First-principles data

When Ga2GeTe [R3m, #160] is calculated with PBE, the calculated band gap is 0.00 eV. We ran r2SCANh on Al4Sb3As [P-43m, #215] and found that its calculated band gap is 1.63 eV. We ran HSE06@PBE on a (10-10) film of GaAs (about 10 Å thick, with N for the outermost As) and found that its calculated band gap is 0.48 eV. When Pb5Se4Te [C2/m, #12] is calculated with HSE06@PBE, the calculated band gap is 0.65 eV. We ran HSE06 on HfZrO4 [I41/a] and found that its calculated band gap is 5.97 eV. When NbCoSn half-Heusler is calculated with GW (G0W0 from PBEsol), the calculated band gap is 0.97 eV. We ran PBE on a (11-20)-oriented surface of Si2GeSn [R3m, #160] (6.2 Å film, hydrogen-capped) and found that its calculated band gap is 1.42 eV. We ran HSE06 on a 2D sheet of ThTe2I2 [C2/m, #12] (1 layer) and found that its calculated band gap is 2.25 eV. We ran PBE on NaCl-type LaP and found that its calculated band gap is 0.00 eV. When Ag is calculated with RPBE+D3, the calculated band gap is 0.00 eV. Experimentally, Ag (Fm-3m) has a band gap of 0 eV (a metal, no gap). When a 2D sheet of orthorhombic GeS [Pnma, #62] (2 layers) is calculated with vdW-DF-C09, the calculated band gap is 1.27 eV. Experiment gives GeS (Pnma) a band gap of 1.6 eV (nanostructure, 60 layers, absorption edge). When the (11-20) surface of Tl3Br2I [P-6m2] (6.8 Å film) is calculated with r²SCAN, the calculated band gap is 2.54 eV. When YScAlN3 [Imm2, #44] is calculated with HSEsol, the calculated band gap is 1.57 eV. When the (11-20) surface of Al4P2AsSb [R3m] (10.1 Å film) is calculated with PBE, the calculated band gap is 0.46 eV. When RbO3Cl [R3m, #160] is calculated with LDA, the calculated band gap is 5.18 eV. We ran HSE06 on a (11-20)-oriented surface of hexagonal-diamond Ge (10.0 Å film, hydrogen-capped) and found that its calculated band gap is 1.72 eV. We ran vdW-DF on the (010) surface of AgBiS [Pnma] (4.4 Å film) and found that its calculated band gap is 0.52 eV. When a (11-20)-oriented surface of MgSiO3 [R3c, #161] (7.3 Å film) is calculated with PBEsol, the calculated band gap is 3.35 eV. Experimentally, bulk MgSiO3 (enstatite, Pbca) has a band gap of 8.8 eV (300 K, normal-incidence specular reflectance). When Ga4SSe3 [Cm] is calculated with r2SCAN+D3(BJ), the calculated band gap is 1.57 eV. We ran HSE06+D3(BJ) on a (001)-oriented surface of monoclinic HfO2 [P21/c, #14] (13.2 Å film) and found that its calculated band gap is 5.32 eV. In experiments on bulk HfO2 (monoclinic, P21/c), the band gap is 5.8 eV. When a (001) thin film of HfTa2Si6 (about 13 Å thick ({0001} on the underlying hexagonal axes), with V for the outermost Si) is calculated with PBEsol, the calculated band gap is 0.00 eV. We ran PBEsol on Ni3Sn4 [C2/m, #12] and found that its calculated band gap is 0.00 eV. Measurements on it find a band gap of 0 eV (metallic, no gap). When a (010)-oriented surface of Cd2ZnS2Se [Imm2, #44] (6.1 Å film) is calculated with PBEsol, the calculated band gap is 1.59 eV. When BeCd4Se2Te3 [Cm, #8] is calculated with HSE06@PBE, the calculated band gap is 1.32 eV. When a (010)-oriented surface of CdP4 [P21/c, #14] (10.2 Å film) is calculated with r²SCAN (remark: doubtful: the cells may differ in a second way, such as a distortion that only some of them made, so their differences needn't come from the stated change), the calculated band gap is 0.59 eV. As measured, bulk CdP4 (monoclinic, P21/c) has an optical gap of 1.0 eV (polycrystal, 300 K, optical absorption edge). We ran HSE06@PBE on a sheet of Sb2S3 and found that its calculated band gap is 1.86 eV. When a (010)-oriented surface of BaGa2As2 [P21/c, #14] (20.2 Å film) is calculated with HSE06@PBE, the calculated band gap is 1.12 eV. We ran r2SCAN+D3(BJ)-ATM on a (110)-oriented surface of MoRu [Pm-3m, #221] (13.2 Å film) and found that its calculated band gap is 0.00 eV. In the lab, bulk Mo0.5Ru0.5 (alloy) shows a band gap of 0 eV (a metal, no gap). When a (001)-oriented surface of monoclinic GaAlO3 [C2/m, #12] (16.7 Å film) is calculated with HSE06@PBE, the calculated band gap is 3.73 eV. Experimentally, GaAlO3 (alloy, R-3c) has a band gap of 6.45 eV (film, XPS energy-loss onset). We ran HSE06 on the (110) surface of KRbAu2 [Fm-3m] (8.7 Å film) and found that its calculated band gap is 0.95 eV. We ran PBE on a (11-20)-oriented surface of ZnSiN2 [R3m, #160] (9.2 Å film) and found that its calculated band gap is 1.13 eV. We ran PBE on a (11-20)-oriented surface of AgCuZn3 [P3m1, #156] (6.4 Å film) and found that its calculated band gap is 0.00 eV.